DFT results

DFT-PBEsol predicts that GaCo₃Sc₂ (P6₃/mmc) has a volume of 13.6 Å³/atom. HSE06+D3 gives Sr2SnS3 (P21/m) a volume of 25.4 Å³/atom. r2SCAN+rVV10 predicts that OsMg₁₉S₂₀ (R3̄m) has a volume of 17.3 Å³/atom. r2SCAN+rVV10 predicts that AlGa₂InAs₄ (Pmn2₁) has a volume of 23.8 Å³/atom. Experiment gives ZnFe2O4 (Fd-3m) a volume of 10.74 Å³/atom (diffraction). DFT-PBEsol gives ZnFe2O4 (Fd-3m) a volume of 9.4 Å³/atom. r2SCAN+rVV10 gives In25Se24 (Cm) a volume of 29.4 Å³/atom. DFT (r2SCAN) predicts that InLi₃N₂ (Ia3̄) has a volume of 10.7 Å³/atom. r2SCAN+rVV10 gives Bi₆K₅Te₁₂ (R3̄m) a volume of 36.1 Å³/atom. When TiTe (P63/mmc) is measured, the volume is 20.34 Å³/atom (diffraction). r2SCAN+rVV10 gives TiTe (P6₃/mmc) a volume of 22.7 Å³/atom. DFT (r2SCAN) predicts that Hf3RhB4 (Pmmm) has a volume of 11.7 Å³/atom. DFT (r2SCAN) gives Mo₄LaNa₃O₁₂ (Im3̄) a volume of 11.7 Å³/atom. DFT (r2SCAN) predicts that TiZrN₂ (R3̄m) has a volume of 10.8 Å³/atom. hybrid DFT (HSE06) gives TaHf₂O₅N (P2₁/c) a volume of 11.3 Å³/atom. r2SCAN+D4 gives Bi₃Li₁₁Fr₂Te₂ (R3m) a volume of 29.6 Å³/atom. DFT (r2SCAN) predicts that NbGa7Sb8 (F-43m) has a volume of 29.5 Å³/atom. DFT (r2SCAN) gives Gd3Be2AlO8 (P21/c) a volume of 10.6 Å³/atom. r2SCAN+rVV10 predicts that NbFeMnNiO₆ (R3) has a volume of 10.6 Å³/atom. DFT (r2SCAN) gives WTiC₂ (P6₃/mmc) a volume of 10.2 Å³/atom. DFT (r2SCAN) predicts that Sn₆Mn₆Hf (P6/mmm) has a volume of 18.7 Å³/atom. DFT (r2SCAN) predicts that W₁₁SnLu₇SbO₄₈ (P1) has a volume of 19.7 Å³/atom. DFT (r2SCAN) predicts that antiperovskite Nd3SnN (Pm-3m) has a volume of 25.0 Å³/atom. r2SCAN+rVV10 gives Sn₄Se₃S (Pm) a volume of 26.6 Å³/atom. r2SCAN+rVV10 gives AlBeHgCuTe₄ (I4̄) a volume of 27.4 Å³/atom. r2SCAN+rVV10 gives BiMgLa (P4/nmm) a volume of 30.5 Å³/atom. DFT (r2SCAN) predicts that InCu₂S₃ (Cc) has a volume of 19.8 Å³/atom. In experiments on Ag3CsSe2 (C2/m), the volume is 26.02 Å³/atom (diffraction). r2SCAN+rVV10 gives Ag₃CsSe₂ (C2/m) a volume of 25.6 Å³/atom. DFT (r2SCAN) predicts that Zn₃Y₂ (Cmcm) has a volume of 21.4 Å³/atom. DFT-PBEsol predicts that KLa2Au4 (I4/mmm) has a volume of 26.3 Å³/atom. r2SCAN+rVV10 gives Zn₃LaP₃ (P6₃/mmc) a volume of 20.2 Å³/atom. DFT (r2SCAN) predicts that In₂Mo₂HfC₂ (P6₃/mmc) has a volume of 15.3 Å³/atom. DFT (r2SCAN) predicts that KBa2Y(CN2)4 (P422) has a volume of 14.6 Å³/atom. DFT (r2SCAN) gives Ti₈Rb₃O₈N₄ (P2₁/m) a volume of 12.2 Å³/atom.